At the DFT (PBEsol) level, a Fr₂Na₃Br₅(010) slab (C2/m, No. 12) (7.0 Å thin film) (remark: doubtful: the cell may not be fully relaxed) shows a VBM depth below vacuum of 5.2 eV.

According to DFT-LDA, an YSc₄N₅(100) slab (I4/m, No. 87) (14.4 Å thin film) has a VBM depth below vacuum of 3.8 eV.

According to HSE06 hybrid DFT, an YbBr₂(010) slab (Pbcn, No. 60) (8.1 Å thin film) has a VBM depth below vacuum of 5.6 eV.

According to r²SCAN+rVV10+SOC, a CaPtAs(110) slab (Pmc2₁, No. 26) (11.7 Å thin film) has a VBM depth below vacuum of 3.8 eV.

According to TASK, a HgGeSe(110) slab (Pmn2₁, No. 31) (16.6 Å thin film) has a VBM depth below vacuum of 4.6 eV.

According to HSE06 hybrid DFT, a SrCaZnP₂(010) slab (Cmc2₁, No. 36) (8.0 Å thin film) has a VBM depth below vacuum of 2.7 eV.

At the rVV10 level, a sheet of Ta3TeI7 (P63mc) (1 layer) (remark: doubtful) shows a VBM depth below vacuum of 5.2 eV.

According to DFT-LDA, a HC₂N₃(110) slab (Cmc2₁, No. 36) (7.7 Å thin film) has a VBM depth below vacuum of 7.0 eV.

At the HSE06+D3(BJ) level, a two-dimensional (2D) nanosheet of Hf₂ZrSnS₈ (C2/m, No. 12) (2 layers thick) shows a VBM depth below vacuum of 7.2 eV.

At the DFT-LDA level, a K₂NaSbO₄(100) slab (I4̄, No. 82) (15.3 Å thin film) shows a VBM depth below vacuum of 6.3 eV.

According to HSE06 hybrid DFT, a MgZrO₃(112̄0) slab (R3̄, No. 148) (8.0 Å thin film) has a VBM depth below vacuum of 7.3 eV.

At the r²SCAN+D3(BJ) level, a two-dimensional (2D) nanosheet of Sb₂Se₃ (P2₁/c, No. 14) (1 ML) shows a VBM depth below vacuum of 5.4 eV. Experimentally, Sb2Se3 (orthorhombic, Pbnm setting, Pnma) has an ionisation energy of 5.13 eV ((100) face, XPS valence band edge and secondary electron cut-off).

According to HSE03, a CaLaCuTe₃(010) slab (P2₁/m, No. 11) (4.3 Å thin film) has a VBM depth below vacuum of 5.6 eV.

According to r²SCAN+rVV10, an In₂GaAlS₆(010) slab (C2/c, No. 15) (7.8 Å thin film) has a VBM depth below vacuum of 6.3 eV.

According to mBEEF, a KCuTe(112̄0) slab (P6₃/mmc, No. 194) (11.0 Å thin film) has a VBM depth below vacuum of 4.2 eV.

At the HSE06 hybrid DFT level, the (11-20) surface of RaCd2As2 (P-3m1) (4.5 Å film) shows a VBM depth below vacuum of 4.1 eV.

According to DFT (PBEsol), a RbCdGeAs₂(010) slab (P1̄, No. 2) (15.6 Å thin film) has a VBM depth below vacuum of 3.8 eV.

At the DFT (PBEsol) level, the (110) surface of FrK2As (Fm-3m) (5.9 Å film) shows a VBM depth below vacuum of 2.0 eV.

At the r2SCAN meta-GGA level, a tetragonal BaWO₄(001) slab (9.4 Å thin film) shows a VBM depth below vacuum of 7.3 eV.

According to DFT (PBEsol), a (100) slab of CsHSe (thickness t ≈ 10 Å (ordered-cell indices), Na substitution at the outermost Cs sites) has a VBM depth below vacuum of 4.9 eV.

At the HSE06+D3 level, a two-dimensional (2D) nanosheet of HfPt₂S₆ (R3̄, No. 148) (1 ML) shows a VBM depth below vacuum of 6.8 eV.

At the SCAN level, an AgAlSe₂(112̄0) slab (P3m1, No. 156) (7.4 Å thin film) shows a VBM depth below vacuum of 6.0 eV.

According to DFT (PBEsol), a hexagonal Be₃N₂(101̄0) slab (9.8 Å thin film) has a VBM depth below vacuum of 5.1 eV.

According to HISS, a NaFeF₃(001) slab (Pnma, No. 62) (8.1 Å thin film) has a VBM depth below vacuum of 6.3 eV.